First-principles data

formula	space group	expt.	theory	enthalpy of formation [eV/atom]
marcasite-type RuSb₂	Pnnm	formation enthalpy = -50.4 kJ/mol (give or take 0.016, by direct synthesis calorimetry)	RPBE	-0.21
defect pyrochlore AgSbO₃	-	-	LAK	-1.24
B1 LiCl	-	formation enthalpy = -408.8 kJ/mol (cubic, 298 K)	optB88-vdW	-2.09
CsLaP₄O₁₂	P2₁	-	PBEsol	-2.55
CsCl-type ScCu	-	-	LAK	-0.24
KAsSe₂	Cc	-	rVV10	-0.61
CaMgSiO₄ olivine	-	formation enthalpy = -2262.7 kJ/mol (monticellite, 298.15 K)	r2SCAN+rVV10	-3.26
FeSiO3	Pbca	formation enthalpy = -1194.4 kJ/mol (ferrosilite, 298.15 K)	r2SCAN+D4	-2.36
hexagonal HfB₂	-	formation enthalpy = -335.98 kJ/mol (AlB2 type, 298 K)	r2SCAN+rVV10	-1.09
ZrSe3	P21/m	-	r2SCAN	-1.24
Ba(IO₃)₂·H₂O	C2/c	formation enthalpy = -1322 kJ/mol for BaH2I2O7 (compiled standard thermodynamic table)	LAK	-1.19
Cd2Re2O7	Fd-3m	-	revTPSS	-1.29
VMoO₅	P4/n	-	B3LYP	-2.43
galena (PbS)	Fm3̄m	formation enthalpy = -100.4 kJ/mol (298 K)	B3LYP	-0.65
RuGa₂	Fddd	formation enthalpy = -123 kJ/mol, or -0.4249 eV/atom (powder, high-temperature direct synthesis calorimetry)	r2SCANh	-0.52
Pd2Ga	Pnma	formation enthalpy = -0.667 eV per atom (give or take 0.021, by high-temperature direct synthesis calorimetry)	LDA	-0.67
orthorhombic SrPbO₃	Pnma	formation enthalpy = -949.4 kJ/mol (powder, 298.15 K, isoperibol solution calorimetry in 6M HCl)	r2SCAN0	-1.88
CoB	Pnma	-	LAK	-0.07
LBO (LiB₃O₅)	Pna2₁	formation enthalpy = -2335.9 kJ/mol (orthorhombic, 298 K)	revPBE+D3	-2.34
NdB₆	Pm3̄m	formation enthalpy = -327 kJ/mol (at 298 K)	HSEsol	-0.52
almandine (Fe₃Al₂Si₃O₁₂)	-	formation enthalpy = -2.7296 eV/atom (almandine, 298 K)	vdW-DF3-opt2	-2.40
alpha-WB	I41/amd	formation enthalpy = -71.1 kJ/mol, or -0.368 eV/atom (tetragonal, 298 K)	revPBE+D3	-0.47
cubic Laves phase HoIr₂	-	-	revPBE+D3	-0.77
Cs₂In₂(Te₄O₁₀)(TeO₃)₂	P1̄	-	rVV10	-1.40
NdIr₂	Fd3̄m	formation enthalpy = -203 kJ/mol (give or take 0.016, by direct synthesis calorimetry)	B3LYP	-0.90
rock-salt ScN	Fm-3m	formation enthalpy = -75 kcal/mol (298 K)	HSE06+D3	-2.27
Nd₃Te₄	I4̄3d	-	PBE	-1.43
matlockite-type PbBrF	-	-	MS2	-1.60
fluorite-type SrF₂	-	formation enthalpy = -1215 kJ/mol (298 K)	PET-OMat (a learned potential that was trained on PBE), at its own relaxed structure and not DFT's	-3.93
hexagonal ReB₂	-	-	PET-OMATPES (a learned potential that was trained on r2SCAN), at its own relaxed structure and not DFT's	-0.46
gamma-AgI	-	formation enthalpy = -14.91 kcal/mol (zinc blende (γ))	r2SCAN+D3	-0.25
L12 YPd₃	Pm3̄m	formation enthalpy = -316 kJ/mol (direct synthesis calorimetry)	revPBE	-0.85